{"compound": "Ca2GeO4", "space_group": "No. 55", "method": "rigid-ion Morse (force field)", "average volume per atom [A^3/atom]": 12.0, "observed": "Ca2GeO4 (Pnma): volume = 14.46 Å³/atom (295 K, diffraction)"}
{"compound": "CaAgRhH6", "space_group": "F-43m", "system": "-1.5% uniaxial strain along [001]", "method": "r²SCAN", "average volume per atom [A^3/atom]": 9.5}
{"compound": "HfSi3CGe3", "space_group": "No. 25", "method": "LAK", "average volume per atom [A^3/atom]": 20.2}
{"compound": "BaHBrCl", "space_group": "No. 6", "method": "r²SCAN", "average volume per atom [A^3/atom]": 27.2}
{"compound": "PtAgBi2", "space_group": "No. 164", "method": "r2SCAN+rVV10", "average volume per atom [A^3/atom]": 24.1}
{"compound": "FeAsTe", "space_group": "P21/c", "method": "r²SCAN", "average volume per atom [A^3/atom]": 17.9}
{"compound": "TaMoAu2", "space_group": "No. 65", "method": "GGA-PBEsol", "average volume per atom [A^3/atom]": 16.4}
{"compound": "MoN2", "space_group": "No. 181", "method": "r2SCAN+D3(BJ)", "average volume per atom [A^3/atom]": 20.3}
{"compound": "Al3PSb2", "space_group": "No. 119", "system": "pressure: 3 GPa", "method": "r²SCAN", "average volume per atom [A^3/atom]": 25.1}
{"compound": "In3Zn", "space_group": "No. 221", "method": "GGA-PBEsol", "average volume per atom [A^3/atom]": 22.8}
{"compound": "Ga2Al5As2Sb5", "space_group": "No. 160", "method": "PET-OMat-S (machine-learned potential)", "average volume per atom [A^3/atom]": 28.2}
{"compound": "Ba2Ni3S5", "space_group": "Cmmm", "method": "HSE06", "average volume per atom [A^3/atom]": 23.8}